Comparing methods with experiment: volume

C2H7N7O3 (Fdd2)
- calculated, r²SCAN+rVV10: 9.78 Å³/atom
- lab: 10.28 Å³/atom (293 K, diffraction)

C18N2S2Br2F10 (P21/c)
- calculated, r²SCAN+rVV10: 13.61 Å³/atom
- calculated, r²SCAN+D3(BJ): 13.96 Å³/atom
- calculated, HSE06+D3: 14.66 Å³/atom
- calculated, r²SCAN+D3(BJ)-ATM: 14.09 Å³/atom
- calculated, rVV10: 13.83 Å³/atom
- lab: 14.10 Å³/atom (110 K, diffraction)

C12H8CuI2N2O4 (P21/c)
- calculated, r²SCAN+rVV10: 13.07 Å³/atom
- lab: 13.71 Å³/atom (293 K, diffraction)

C4H12I5N (C2/c)
- calculated, r²SCAN+rVV10: 16.51 Å³/atom
- lab: 17.30 Å³/atom (296 K, diffraction)